Calculated properties

HSE06+D3 run on MnF2 [Fm-3m] finished: magnetic moment = 0.0 μ_B/atom
DFT-r2SCAN run on Na2InGa [F-43m, #216] finished: enthalpy of formation = -0.2 eV atom⁻¹
DFT-r2SCAN run on RbNbO3 (rubidium niobate) [I4/mmm, #139] finished: enthalpy of formation = -2.6 eV atom⁻¹
DFT-r2SCAN run on MgSn(BO3)2 [R-3] finished: volume per atom = 10 Å³/atom [measured: volume = 9.55 Å³/atom (diffraction)]
vdW-DF3-opt2 run on GeSb2As2Te4 [P3m1] finished: magnetic moment = 0.0 μ_B/atom
r²SCAN+D3 run on CuNCl [P3m1, #156] finished: mass density = 3.24 g/cm^3, decomposition energy ΔE_d (compound minus competing phases) = 47 meV per atom
DFT-HSE06 run on rock-salt cadmium sulfide finished: calculated E_g (direct) = 2.88 eV [measured: CdS (P63mc): band gap = 2.4 eV (bulk)]
DFT-PBE run on MnCoAl2 [I4/mmm, #139] finished: magnetic moment = 0.0 μ_B/atom
DFT-r2SCAN run on CrZnAl2 [I4/mmm] finished: modulus of rigidity = 78 GPa, tensile modulus = 183 GPa
r²SCAN+rVV10 run on alpha-ZnC2O4·2H2O finished: mass density = 2.72 g/cm^3, decomposition energy ΔE_d (compound minus competing phases) = 36 meV per atom, cohesive energy (E_coh) = 4.59 eV atom⁻¹
DFT-r2SCAN run on VRuOs [Ama2] finished: enthalpy of formation = -0.1 eV atom⁻¹
r²SCAN+U run on Na3Bi3V2O10 [Amm2] finished: calculated energy band gap = 1.5 eV
HSEsol run on KCu4S3 [P4/mmm, #123] finished: enthalpy of formation = -0.5 eV atom⁻¹
DFT-r2SCAN run on SrHgHf2O6 [R32, #155] finished: clamped-ion permittivity ε_∞ computed with the r2SCAN functional = 4.86
DFT-PBE run on CsPbInSe3 [Cmcm] finished: enthalpy of formation = -0.8 eV atom⁻¹
DFT-PBE run on TbNi2Si2 [I4/mmm] (remark: 4f moments left out) finished: magnetic moment = 0.0 μ_B/atom
DFT-PBE run on Pd2TiIn [Fm-3m] finished: volume per atom = 17 Å³/atom
DFT-r2SCAN run on TaW2N3 [P4/mmm, #123] finished: enthalpy of formation = -0.6 eV atom⁻¹
DFT-HSE06 run on BaMgI4 [P4/nbm] finished: calculated E_g (direct) = 4.49 eV
DFT-PBE run on Ba3V2S8 [R-3m, #166], spin polarization neglected finished: volume per atom = 31 Å³/atom
DFT-PBE run on Sr3AsCl3 [Pm-3m, #221] finished: enthalpy of formation = -2.1 eV atom⁻¹
DFT-r2SCAN run on Na3TiPt4 [I-43m, #217] finished: volume per atom = 16 Å³/atom
DFT-PBE run on Pb2SiS4 (lead thiosilicate) [P21, #4] finished: enthalpy of formation = -0.6 eV atom⁻¹
DFT-PBE run on ZrCoGa [P-62m, #189] finished: mass density = 7.80 g/cm^3, cohesive energy (E_coh) = 5.18 eV atom⁻¹, DOS(E_F) = 0.69 per eV per atom
DFT-r2SCAN run on Tl2WO4 (thallium tungstate) [P-3m1, #164] finished: enthalpy of formation = -1.8 eV atom⁻¹ [measured: Tl2WO4 (phase not stated): formation enthalpy = -1159 kJ/mol, or -1.716 eV/atom (298 K)]
DFT-r2SCAN run on double perovskite Ba2MgUO6 finished: calculated energy band gap = 2.3 eV
r²SCAN+U run on Cs3Co2Fe2O8 [P1, #1] finished: mass density = 4.40 g/cm^3, decomposition energy ΔE_d (compound minus competing phases) = 41 meV per atom
DFT-r2SCAN run on La7Os4C9 [C2/m, #12] finished: calculated energy band gap = 0.0 eV
DFT-r2SCAN run on NbPt [Pnma, #62] finished: mass density = 13.71 g/cm^3, decomposition energy ΔE_d (compound minus competing phases) = 170 meV per atom, cohesive energy (E_coh) = 6.60 eV atom⁻¹, DOS(E_F) = 0.82 per eV per atom
r²SCANh run on LiAlSn2P4 [I-4, #82] finished: enthalpy of formation = -0.4 eV atom⁻¹
r²SCAN+rVV10 run on PbSc2O4 [Pmmn, #59] finished: magnetic moment = 0.0 μ_B/atom
DFT-PBE run on Tl2HgO2F4 [Ccce, #68] finished: magnetic moment = 0.0 μ_B/atom